First-principles data

When orthorhombic ZnRbKSe2 (space group Ima2, #46) is calculated with MACE-MPA-0+D3(BJ) (machine-learned potential), the volume is 30.0 Å³ per atom. We ran PBEsol on orthorhombic Ga3BNAs3 (space group Amm2, #38) and found that its energy of formation is -0.15 eV per atom. We ran MACE-MPA-0 (machine-learned potential) on tetragonal AlAuPt2 (space group P4/mmm, #123) and found that its energy of formation is -0.54 eV per atom. When cubic AuNi4Sc (space group F-43m, #216) is calculated with SOGGA (remark: without LO-TO splitting), the top optical phonon is 377 cm⁻¹. When orthorhombic niobium monoboride (space group Pnma, #62) is calculated with PBEsol, the elastic Debye temperature is 769.8 K. Experimentally, NbB (Cmcm) has a Debye temperature of 566 K (0 K). We ran SCAN0 on Rb2CsIrO6 (space group Fm-3m) and found that its onset of strong absorption (10 per μm) is 3.109 eV, its reflectance at 589 nm is 17.97 %, its refractive index at 589 nm is 2.472, its extinction coefficient at 589 nm is 0.000, its refractive index at 193 nm is 1.502 and its extinction coefficient at 193 nm is 0.005. We ran SCAN on cubic InY2Mg (space group Fm-3m, #225) and found that its density of states within about 0.2 eV of the Fermi level is 0.695 states/eV per atom and its mean Fermi velocity is 3.164 10⁵ m/s. We ran HSE06 on tetragonal InPS4 (space group I-4, #82) and found that its calculated smallest direct gap is 3.653 eV. Experiment gives it a band gap of 3.44 eV. When trigonal TiSTe (space group P-3m1, #164) (-4.5% isotropic strain within the (0001) plane) is calculated with LDA, the volume is 19.6 Å³ per atom. When tetragonal Sb2S (space group P4/nmm, #129) is calculated with HSE06+D3(BJ), the density of states within about 0.2 eV of the Fermi level is 0.332 states/eV per atom. When tetragonal CoLaGe3 (space group I4mm, #107) is calculated with PBEsol, the resistivity from phonons at 300 K (in the basal plane) is 25.63 μΩ cm, the resistivity from phonons at 300 K (along c) is 24.20 μΩ cm, the electron-phonon coupling constant λ is 0.261 and the electrons' mean free path at 300 K is 8.558 nm. When triclinic Ga2MgSe3Te (space group P1, #1) (uniaxially strained by +0.75% along [010]) is calculated with r2SCAN, the lattice constant a is 5.829 Å, the lattice constant b is 5.990 Å, the lattice constant c is 6.813 Å, the density is 4.566 g/cm³, the mean distance to the nearest neighbour is 2.477 Å and the shortest distance from Se to its first shell of neighbours is 2.425 Å. We ran LDA on trigonal Al3N2Sb (space group P3m1, #156) and found that its energy of formation is -0.93 eV per atom. We ran PBEsol on Ca2SnS3 (space group P-3m1) and found that its bulk modulus is 61 GPa. We ran MS1 on hexagonal GaNiTi4C2 (space group P-6m2, #187) and found that its volume is 12.9 Å³ per atom. When rhombohedral AgCa2LiI6 (space group R3, #146) is calculated with PBEsol+D3(BJ), the energy of formation is -1.70 eV per atom.